Simulation summary

[HSE06 hybrid DFT] tetragonal HfZrSe4 [I-4m2], (100)-oriented surface, 5.3 Å film: electron affinity (EA) = 4.77 eV
[DFT-LDA] monoclinic SnGeBi4S8 [C2/m], ultrathin sheet, 2 layers: electron affinity (EA) = 5.80 eV
[DFT (PBEsol)] rhombohedral zinc silicon nitride (ZnSiN2) [R-3m], (11-20)-oriented surface, 8.5 Å film: electron affinity (EA) = 4.01 eV
[HSE06@PBE] GeAsSe, neutral Se on the Ge site (site 1 of 2) in a sheet, 24-atom cell (remark: doubtful): electron affinity (EA) = 3.94 eV
[HSE06@PBE] orthorhombic disilver selenide (Ag2Se) [Cmcm], (100)-oriented surface, 6.9 Å film: electron affinity (EA) = 3.90 eV
[DFT (PBE)] SnSi2 [I41/amd], (101) surface, 8.0 Å film, hydrogen-capped: electron affinity (EA) = 3.71 eV
[DFT (PBEsol)] rhombohedral MgZn4S5 [R3m], (11-20)-oriented surface, 5.8 Å film: electron affinity (EA) = 3.51 eV
[DFT (PBE)] CdI2-type germanium(II) iodide, ultrathin sheet, 3 layers: electron affinity (EA) = 3.75 eV
[r2SCAN meta-GGA] trigonal Ga2NP [P3m1], (11-20)-oriented surface, 3.5 Å film: electron affinity (EA) = 3.10 eV
[vdW-DF-cx] hexagonal boron nitride (BN) [P-6m2], ultrathin sheet, 4 layers (remark: doubtful): electron affinity (EA) = 1.90 eV [experimental value: BN (cubic, F-43m): electron affinity = -0.3 eV]
[HSE06@PBE] α-quartz SiO2 [P3121], (10-10) surface, 15.9 Å film: electron affinity (EA) = 4.40 eV [experimental value: SiO2 (amorphous): electron affinity = 0.9 eV (300 K, approximate)]
[SCAN] rhombohedral ScInO3 [R-3], (0001)-oriented surface, 19.1 Å film: electron affinity (EA) = 2.99 eV
[SCAN] monoclinic InGaAlN3 [P21], (001)-oriented surface, 9.8 Å film: electron affinity (EA) = 4.24 eV
[r2SCAN meta-GGA] orthorhombic TiSnO4 [Cmmm], (010)-oriented surface, 13.3 Å film: electron affinity (EA) = 5.35 eV
[PBE0@PBE] AlTaO4 [Pbcn], (010) surface, 11.4 Å film: electron affinity (EA) = 2.66 eV
[DFT (PBEsol)] PtSeTe [P3m1], (11-20) surface, 3.9 Å film: electron affinity (EA) = 4.13 eV
[HSE06@PBE] monoclinic BaSeS [Cc], (010)-oriented surface, 4.9 Å film: electron affinity (EA) = 3.18 eV
[HSE03] rhombohedral Sb2SeTe2 [R3m], ultrathin sheet, 3 layers (remark: doubtful): electron affinity (EA) = 4.99 eV
[PBEsol+D3] hexagonal bismuth tellurium iodide (BiTeI) [P63mc], ultrathin sheet, 1 layer (remark: doubtful): electron affinity (EA) = 3.93 eV
[DFT (PBE)] CdS [P63/mmc], (11-20) surface, 11.5 Å film: electron affinity (EA) = 4.75 eV [experimental value: CdS (P63mc): electron affinity = 4.5 eV (approximate value)]
[DFT (PBE)] monoclinic zirconium titanate (ZrTiO4) [C2/m], (100)-oriented surface, 10.1 Å film: electron affinity (EA) = 3.99 eV
[PBE+D3(BJ)] rhombohedral InGaO2 [R3m], ultrathin sheet, 1 layer (remark: doubtful): electron affinity (EA) = 5.51 eV
[PBE+D3] monoclinic gallium sesquioxide, (100)-oriented surface, 12.1 Å film: electron affinity (EA) = 5.05 eV [experimental value: electron affinity = 4 eV (single crystal, (100) face, photoemission spectroscopy)]
[vdW-DF] GaAlP2, (11-20) film, about 8 Å thick ({110} on the underlying cubic axes): electron affinity (EA) = 4.18 eV